Calculations on In₄TeSeS₂ in Pm ((001) in-plane biaxial strain of -1.5%) with MACE-MPA-0 (machine-learned potential) (remark: doubtful: it relaxed to a cell whose proportions differ from the given one's by over 8%) yield a V/N of 28.1 Å³ per atom.
With TPSS, we obtain for Mg₄SnS₃Te₂ in I4mm a calculated VBM–CBM gap of 0.15 eV.
With PET-OMat-S (machine-learned potential), we obtain for In₄P₂AsSb in R3m a lowest Γ-point phonon frequency excluding acoustic modes (imaginary reported as negative) of 34.05 1/cm.
With GFN1-xTB (tight binding), we obtain for 3R-MoS₂ ((0001) in-plane biaxial strain of +1.5%) (remark: doubtful: it relaxed to a cell whose proportions differ from the given one's by over 8%) a V/N of 18.2 Å³ per atom. In experiments on unstrained MoS2 (R3m), the volume is 17.73 Å³/atom (diffraction).
Calculations on PbGe₃Se₄ in Pm ((001) in-plane biaxial strain of +1.5%) with r2SCAN+rVV10 yield a hole effective mass (harmonic mean over directions) of 0.558 mₑ, a strain energy E_s of 2.678 meV per atom and an average in-plane normal stress (+ tensile, − compressive) of 1.222 GPa.
With PBE, we obtain for rutile NiF₂ in P4₂/mnm a V/N of 11.5 Å³ per atom. When it is measured, the volume is 11.12 Å³/atom (diffraction).
Calculations on MgAg₂ in Cmcm (at 4 GPa) with MACE-MPA-0 (machine-learned potential) yield a V/N of 17.4 Å³ per atom.
With WC, we obtain for CoAgZn₂ in P4/mmm ((001) in-plane biaxial strain of -1%) (remark: doubtful) a N(E) within ~0.2 eV of E_F of 0.566 states/eV per atom.